Simulation summary

Crystal; Space group; Case; Theory; Remark; Cell volume per atom [A^3/atom]; lab value
germanium selenide (GeSe); P63/mmc, hexagonal; external pressure of 2 GPa; r²SCAN; -; 22.0; GeSe (Pnma) at ambient pressure: volume = 22.57 Å³/atom (diffraction)
NdNi4Sn; Cmmm; -; GGA-PBEsol; -; 15.1; -
LaLuCu2O5; Cm; +1.2% uniaxial strain along [010]; GGA-PBEsol; -; 12.8; -
Ti5W3CN3; Imm2; at 4 GPa; GGA-PBEsol; -; 12.0; -
PbGe2Se2Te; P3m1, trigonal; -; SCAN; -; 26.4; -
manganese aluminum germanide (MnAlGe); I4mm, tetragonal; -; WC; -; 12.9; MnAlGe (P4/nmm): volume = 15.15 Å³/atom (diffraction)
lanthanum stannate (La2Sn2O7); Fd-3m, cubic; +1.5% axial strain in the [110] direction; HSE; -; 14.0; -
C7H5N3O6; P-1; -; HSE06+D3; -; 10.5; volume = 10.99 Å³/atom (293 K, diffraction)
Sr3Ga3Ge2TaO14; P321, trigonal; +2% biaxial strain parallel to (0001); MACE-MPA-0 (machine-learned potential); -; 14.5; -
La2Ni2O5; Pbam, orthorhombic; -; r²SCAN; -; 11.9; -
Cu3Au-type Pt3Sn; -; -; mBEEF; -; 15.7; volume = 16.00 Å³/atom (diffraction)
In4AlN5; Cm, monoclinic; -; GFN1-xTB (tight binding); -; 16.2; -
YbAg2; Fd-3m, cubic; -; r2SCAN-L; -; 21.6; YbAg2 (Imma): volume = 22.93 Å³/atom (diffraction)
NaIn2Br3; Immm; -; SevenNet-0 (machine-learned potential); -; 33.8; -
SnSSe; Cmc21, orthorhombic; -; HSE06+D3; -; 25.1; -
Fe5Al3; Cmmm; +1.5% uniaxial strain along [001]; MEAM (force field); -; 12.3; -
Ta4VPd; Amm2; +1% uniaxial strain along [100]; GGA-PBEsol; -; 16.4; -
Ta4AlGe; I422; -; PET-OMAD-S (machine-learned potential); -; 16.6; -
cyclohexaselenium (selenium); -; external pressure of 1.5 GPa; rev-vdW-DF2; -; 24.2; Se (R-3) at ambient pressure: volume = 27.51 Å³/atom (diffraction)
Ti4CoCu8Al3; P4/mmm, tetragonal; external pressure of 4 GPa; HSE; doubtful: the cell isn't fully relaxed; 13.3; -
GaB3N4; Imm2, orthorhombic; external pressure of 2 GPa; rev-vdW-DF2; -; 9.9; -
Ta5Fe4Cu; P4/mmm, tetragonal; -; HSE; doubtful; 15.0; -
Co21NiPt2; Immm, orthorhombic; external pressure of 1.5 GPa; GGA-PBEsol; -; 10.8; -
Ag2AuSb4; C2/m, monoclinic; -1% biaxial strain parallel to (001); GGA-PBEsol; -; 24.1; -
Pt5PbGe; P4/mmm, tetragonal; -; HSE; -; 16.7; -
Ag2MgSiO4; I-4; at 6 GPa; WC; -; 12.3; -
RhCu2Al4; C2/m; -; GGA-PBEsol; -; 13.8; -
L12 TiIr3; Pm-3m, cubic; -; GGA-PBEsol; -; 14.1; volume = 14.21 Å³/atom (diffraction)
Pt5S8Se2; P-3m1, trigonal; -; rev-vdW-DF2; -; 18.6; -
Na2LiAsSe4; I-4, tetragonal; -; GGA-PBEsol; -; 25.1; -
Ba2Bi2O5; P21/c, monoclinic; +0.75% axial strain in the [010] direction; GGA-PBEsol; -; 18.4; -
Co2Cu2Ni; P1, triclinic; -; GGA-PBEsol; -; 10.8; -